DFT results

Experimentally, CdSe (P63mc) has a band gap of 1.74 eV (hexagonal). cadmoselite (CdSe) was studied in PBE0, where its calculated band gap equals 2.13 eV.
(NH4)6Sb4(SO4)3F12 (P3) was studied in PBE0 (remark: it relaxed far from the starting structure), where its calculated band gap equals 6.32 eV.
Measurements on Co2ZnO4 (Fd-3m) find a band gap of 1.3 eV (film, x-ray photoemission and absorption with optical spectroscopy). Co2ZnO4 (Fd-3m) (structure optimized with r2SCAN+U) was studied in r2SCAN+DMFT at 600 K, paramagnetic, where its calculated band gap equals 2.70 eV.
Within PBE0, BiTlTe2 (R-3m) is found to have a calculated band gap of 1.32 eV.